divanadium hydride in C222
functional: r2SCAN
phonon-limited resistivity at 300 K: 17.9 μΩ cm

CrRh4 in I4/m
functional: PBEsol
transverse speed of sound in a polycrystal: 3.700 km/s
elastic Debye temperature: 517.5 K

SSeSr2 in P4/mmm, ε_biax = -2.25% in the (110) plane
functional: r2SCAN
calculated band gap: 2.65 eV

AgCaPd in Imma, cell parameters taken from CaPdCu
functional: r2SCAN
mean distance to the nearest neighbour: 2.753 Å
mean distance from the Ag site to its 6 nearest neighbours: 2.621 Å

CaS4Sr3 in P4/mmm, ε_biax = -1.5% in the (100) plane
functional: PBEsol
energy relative to the unstrained cell: 4.140 meV/atom
mean in-plane stress, positive in tension: -1.765 GPa

Li4S5SeSi2 in P1
functional: LDA
remark: doubtful: it includes the strain energy of another functional's geometry
formation energy: -1.11 eV per atom

As5Ga4In2P in Pmm2, -3.6% strain applied along the [001] axis
functional: PBEsol
lowest optical phonon at the zone centre (negative if imaginary): 48.39 cm⁻¹

Cd4S3Te in Amm2
functional: HISS
volume: 27.3 Å³ per atom

orthorhombic AsCu3S4, ε_biax = +1% in the (100) plane
functional: r2SCAN
longest distance from S to its first shell of neighbours: 2.308 Å
strain normal to the (100) plane: -0.781 %

Ba2CaMgSe4 in P2/m
functional: HSE06
calculated band gap: 2.66 eV

Sn2CuIn in P4/mmm
functional: PBEsol
density of states within about 0.2 eV of the Fermi level: 0.446 states/eV per atom
shear modulus (Hill average): 6.68 GPa
Young's modulus (Hill average): 19.35 GPa
elastic constant C11: 68.00 GPa
elastic constant C12: 63.85 GPa
elastic constant C13: 58.84 GPa

FePdPt2 in P4/mmm, +1.5% strain applied along the [110] axis
functional: HSE06
lowest optical phonon at the zone centre (negative if imaginary): 112.9 cm⁻¹

BrClO4Pb2Sb2 in Amm2, -1.6% strain applied along the [001] axis
functional: BEEF-vdW
energy relative to the unstrained cell: 0.769 meV/atom
uniaxial stress, positive in tension: -0.610 GPa

zinc-blende GaAs in F-43m, +2.4% uniaxial strain along [111]
functional: SG4
remark: without LO-TO splitting
highest zone-center phonon: 262 cm⁻¹
experiment: unstrained GaAs (F-43m): highest zone-centre phonon 267.5 cm⁻¹ (zone-centre TO phonon)

L12 Pd3Pt
functional: rSCAN
density of states within about 0.2 eV of the Fermi level: 1.906 states/eV per atom
mean Fermi velocity: 2.727 10⁵ m/s

CsNaHgS2 in I-4m2
functional: PET-OMat-S (machine-learned potential)
lowest optical phonon at the zone centre (negative if imaginary): 32.74 cm⁻¹

Ba2MgTeO6 in Fm-3m
functional: r2SCAN
bulk modulus: 128 GPa

CuSnBi in P63mc, at 1 GPa
functional: LAK
density of states within about 0.2 eV of the Fermi level: 0.373 states/eV per atom

BiBrCaS2 in C2/m, +3% biaxial strain in (010), no Poisson relaxation
functional: PBEsol
calculated band gap: 1.96 eV

NiAs-type niobium(II) sulfide in P6_3/mmc, -1% strain applied along the [1-100] axis
functional: PBEsol
remark: without LO-TO splitting
highest zone-center phonon: 399 cm⁻¹

KNaTiF6 in P312, +1% biaxial strain in the (10-10) plane
functional: evGW0@r2SCAN
calculated smallest direct gap: 11.12 eV

2H-niobium disulphide, uniaxial ε_[11-20] = +3%, ε⊥ = 0
functional: HSE06+D3(BJ)
remark: without LO-TO splitting
highest zone-center phonon: 425 cm⁻¹
experiment: unstrained NbS2 (3-layer polytype, R3m): highest zone-centre phonon 450 cm⁻¹ (Raman spectroscopy)

Ir3Ru in Pm-3m
functional: HSE06
remark: doubtful: it includes the strain energy of another functional's geometry
energy relative to the I4/mmm structure: -2.64 meV/atom

Br5Cs2HfI in I4mm, +2% strain applied along the [110] axis
functional: PBEsol
volume: 36.8 Å³ per atom

La2Pd2Si in Immm
functional: PBEsol
remark: doubtful: the average over energy may be far from the value at the Fermi level itself, and can even change the other way
density of states within about 0.2 eV of the Fermi level: 0.480 states/eV per atom

hexagonal tungsten silicide, +0.5% strain applied along the [1-100] axis
functional: sX-LDA
calculated band gap: 0.24 eV
experiment: WSi2 (hexagonal, P6222): band gap 0.4 eV (film, resistivity vs temperature)

Hf5Mg3N3Zr in Cm
functional: r2SCAN
density of states within about 0.4 eV of the Fermi level: 0.495 states/eV per atom
highest zone-centre vibration of the computed cell: 523.5 cm⁻¹

B3 magnesium selenide, ε_biax = +1.5% in the (111) plane
functional: PBEsol+D3
energy relative to the unstrained cell: 2.397 meV/atom
mean in-plane stress, positive in tension: 1.193 GPa

AgPt2Ta in P4/mmm, cell parameters taken from HfPt2Ag
functional: r2SCAN+SOC
density of states within about 0.2 eV of the Fermi level: 0.622 states/eV per atom
mean Fermi velocity: 4.116 10⁵ m/s

SSe2Sn5Te2 in R3m
functional: r2SCAN
remark: doubtful: the gap is so narrow that the bands may be inverted
electron effective mass: 0.16 electron masses

K4SSe in R-3m
functional: EV93
electron effective mass: 0.39 electron masses

TaMoIrPt in Pmmm
functional: PBEsol
density of states within about 0.2 eV of the Fermi level: 0.504 states/eV per atom
mean Fermi velocity: 6.389 10⁵ m/s
shear modulus (Hill average): 167.9 GPa
Young's modulus (Hill average): 425.9 GPa
Drude plasma energy (mean over directions): 6.363 eV
resistivity times mean free path, ρλ (mean over directions): 8.819 10⁻¹⁶ Ω m²